Computed values

Compound & Space group & System & Theory & Remark & Result & measured \\
\hline
carbon & - & 2D form & r2SCAN meta-GGA & doubtful & work function 4.30 eV & - \\
tungsten disulfide & - & 2D form, two layers, parallel, S over W & LAK & doubtful & ionization potential 5.44 eV & - \\
epsilon-titanium hydride & - & - & DFT (PBEsol) & - & density of states within about 0.4 eV of the Fermi level 0.392 states/eV per atom & - \\
wurtzite cadmium sulfide & P63mc, No. 186 & - & DFT (PBEsol) & - & volume 24.6 Å³ per atom & volume 25.12 Å³/atom (diffraction) \\
Zr3CN & R32, No. 155 & - & MACE-MPA-0 (machine-learned potential) & - & volume 15.1 Å³ per atom & - \\
Ga2Al2As3Sb & C2 & - & DFT (PBEsol) & - & mean distance from Ga to its 4 nearest neighbours 2.504 Å & - \\
AsSbSe2Te & - & 2D form, two layers, parallel, Se over Se & PBE+D3 & doubtful & ionization potential 5.14 eV & - \\
AgAlSeS & P-4, No. 81 & 2 + 2 superlattice & HSE06@PBE & - & calculated band gap 2.66 eV & - \\
TiPtGe2 & Pmn21, No. 31 & - & LAK & - & volume 17.2 Å³ per atom & - \\
CaF2-type cobalt disilicide & - & - & DFT (PBEsol) & - & density of states within about 0.4 eV of the Fermi level 0.349 states/eV per atom & - \\
Pd2Fe2CoPtNi2 & Pmmm, No. 47 & 2 + 2 superlattice & DFT (PBEsol) & - & calculated band gap 0.00 eV & - \\
Cd4MgZnN4 & P4/mmm, No. 123 & 1 + 1 superlattice & DFT (PBE) & - & density of states within about 0.4 eV of the Fermi level 0.172 states/eV per atom & - \\
zinc blende SiGe & - & 1 + 1 superlattice & DFT (PBE) & - & bulk modulus 75 GPa & - \\
LaThZn4 & Pmma & 2 + 2 superlattice & MACE-MPA-0 (machine-learned potential) & - & bulk modulus 52 GPa & - \\
ScGaN2 & C2/m, No. 12 & - & DFT-LDA & - & calculated band gap 1.09 eV & - \\
PtRuNi2Si4 & Pm, No. 6 & - & DFT (PBEsol) & - & density of states within about 0.4 eV of the Fermi level 0.304 states/eV per atom & - \\